## rock-salt CsCl (Fm-3m)
DFT (PBEsol) results
computed band gap: 4.87 eV
measured: CsCl (CsCl type, Pm-3m): band gap 8.3 eV (mostly low-temperature values)

## AuSn₂ (Pbca), +1.5% biaxial strain in the (001) plane
SCAN results
computed band gap: 0.00 eV
measured: unstrained AuSn2 (Pbca): band gap 0 eV (a metal, no gap)

## MoSeTe, 2D form, +3.6% biaxial strain in its plane
DFT-LDA results
computed band gap: 0.81 eV

## GaAlO₃ (R3c)
HSE06@PBE results
computed band gap: 5.32 eV
measured: GaAlO3 (alloy, R-3c): band gap 6.45 eV (film, XPS energy-loss onset)

## TiAl3-type Pd₃Ta
DFT (PBE) results
computed band gap: 0.00 eV

## hafnium(IV) oxide (P6₄22)
WC results
computed band gap: 4.65 eV
measured: HfO2 (phase not stated): band gap 5.5 eV (approximate)

## ordered Mg₀.₅Zn₀.₅Sn₀.₅Ge₀.₅O₃ (R3), at 2 GPa
DFT (PBEsol) results
computed band gap: 2.37 eV

## A-type lanthanum sesquioxide, at 3 GPa
GW (G0W0@PBE) results
computed band gap: 5.17 eV
measured: La2O3 (P-3m1) at ambient pressure: band gap 6.0 eV

## rock-salt argentous fluoride (Fm3̄m)
DFT (PBE) results
computed band gap: 0.00 eV
measured: band gap 2.8 eV

## As₂PI (R3̄m), at 4.5 GPa
revPBE+D3(BJ) results
computed band gap: 0.00 eV

## ordered WS₀.₅Se₁.₅ (P3m1)
PBE0@PBE results
computed band gap: 1.89 eV

## C15 Be₂Ta, at 6 GPa
DFT (r2SCAN) results
computed band gap: 0.00 eV

## Sr3PCl3 (Pm-3m)
HSE03 results
computed band gap: 2.13 eV

## titanium disulphide, 2D form, on the lattice of TiSe2
RPBE results
computed band gap: 0.54 eV

## Hf₂ZrTaSe₈ (P2/m)
DFT-LDA results
computed band gap: 0.00 eV

## InGaS2 (P63mc), on the lattice of InGaSe2
PBE+D3(BJ) results
computed band gap: 0.54 eV